Computed values

1. RaEuCuFeO5 (space group P4mm): r2SCAN+U shifted to the HSE06 gap refractive index at long wavelengths 2.21, electronic permittivity 4.91, refractive index at 589 nm 2.33, birefringence at long wavelengths 0.254, birefringence at 589 nm 0.352, Abbe number 11
2. KAu₃Sn₃ (space group Pmmn): r2SCAN meta-GGA interband ε2 (0.5 eV) 64, interband ε2 (0.75 eV) 52, interband ε2 (1 eV) 39, interband ε2 (1.25 eV) 37, interband ε2 (1.5 eV) 35, interband ε2 (2 eV) 22
3. Eu₂GeB₂O₈ (space group Pbcn): r2SCAN meta-GGA volume 11 Å³ per atom [measured: volume 10.80 Å³/atom (293 K, diffraction)]
4. Ba₂Mg₃H₁₀ (space group C2/m): r2SCAN meta-GGA mean Bader charge (Ba) 1.46 e, mean Bader charge (Mg) 1.66 e, mean Bader charge (H) -0.79 e
5. Bi4NiS7 (space group C2/m): HSE06 hybrid DFT computed least direct gap 1.81 eV
6. Ba₃LaTa₃O₁₂ (space group R3m): HSE06 hybrid DFT computed least direct gap 4.77 eV, computed band gap with spin-orbit coupling 4.67 eV, computed least direct gap with spin-orbit coupling 4.67 eV
7. PaPt₅ (space group F4̄3m): r2SCAN meta-GGA volume 17 Å³ per atom
8. NaCuSe (space group P4/nmm): r2SCAN shifted to the HSE06 gap computed onset above band gap 0.02 eV, onset of direct absorption at 10 per μm 2.81 eV, direct absorption at 589 nm 5.4 per μm, efficiency of an ideal solar cell 0.5 μm thick by direct absorption 31.4 %
9. YZnPS (space group R3̄m): r2SCAN+rVV10 shifted to the HSE06 gap refractive index at 589 nm (across c) 3.22, refractive index at 589 nm (along c) 3.00
10. C13H9IN2O6 (space group P-1): r2SCAN+rVV10 mean Bader charge (C) 0.35 e, mean Bader charge (H) 0.25 e, mean Bader charge (O) -1.00 e, mean Bader charge (N) -0.50 e, mean Bader charge (I) 0.25 e
11. Y₈P₄Se₃ (space group C2/m): r2SCAN meta-GGA states at the Fermi level per eV per atom of its element (Y 4d) 0.69, states at the Fermi level per eV per atom of its element (P 3p) 0.081, states at the Fermi level per eV per atom of its element (Se 4p) 0.076
12. Zr₄InPN₂ (space group P6̄m2): r2SCAN meta-GGA (remark: metallic, and in good metals electrons carry most of the heat) bulk over shear modulus 1.60, longitudinal sound speed 6.53 km/s, transverse sound speed 3.82 km/s, mean sound speed 4.23 km/s, Debye temperature 496 K, minimum lattice thermal conductivity 1.2 W/(m K)
13. BaThSb₂ (space group R3̄m): r2SCAN+rVV10 mean Bader basin volume (Ba) 29.6 Å³, mean Bader basin volume (Th) 25.9 Å³, mean Bader basin volume (Sb) 47.2 Å³
14. Pb6(Te2O6)(TeO3)2Br4 (space group C2/m): r2SCAN meta-GGA hole mass (at 7° from the normal to the bc plane) 2.1 m_e, hole mass (along b) 3.7 m_e, hole mass (at 7° from c) 4.8 m_e
15. Pt₃Cu₂Ag (space group P3̄m1): r2SCAN meta-GGA computed band gap 0.0 eV
16. K₂LiLuCl₆ (space group Fm3̄m): r2SCAN+rVV10 band centre from the valence band top (filled shells, Cl 3p) -1.33 eV